Calculated properties

PBEsol run on half-Heusler RuSbV finished: lowest zone-center optical phonon frequency (negative if imaginary) = 194.4 cm^-1, orientation-averaged phonon thermal conductivity at 300 K = 15.33 W m⁻¹ K⁻¹, average κL at 300 K (isotopically pure) = 15.70 W m⁻¹ K⁻¹
HSE12 run on AgGaSe2 (silver gallium selenide) (space group P-4m2, no. 115), uniaxial strain ∥ [110]: +2.4% finished: calculated bandgap energy = 1.2 eV; vs measured: unstrained AgGaSe2 (I-42d): band gap 1.76 eV (powder, room-temperature reflectance)
PBEsol run on Mo3NiTa2 (space group R-3m, no. 166) finished: cell volume per atom = 16 Å^3/atom
r2SCAN run on C4GePb2Si2Sn (space group P1, no. 1), ε = +1% along [001], all other strain components zero finished: calculated minimum direct energy gap = 0.622 eV
PET-MAD-S 1.6 (machine-learned potential) run on Rb2H2S (space group C2/c) finished: cell volume per atom = 24 Å^3/atom
HSE06 run on BGaNP (space group P3m1, no. 156), (10-10) plane strained biaxially by -1.5% finished: calculated bandgap energy = 1.5 eV
r2SCAN+rVV10 run on Co4CuNb (space group F-43m, no. 216) finished: DOS near EF (about ±0.2 eV) = 1.043 states/eV per atom, spin polarization near EF = -53.97 %, largest atomic spin magnetic moment = 1.676 Bohr magnetons
MACE-MPA-0 (machine-learned potential) run on AgAsIn2S2 (space group I-4m2, no. 119) (remark: without LO-TO splitting) finished: highest Γ-point phonon frequency = 272 cm^-1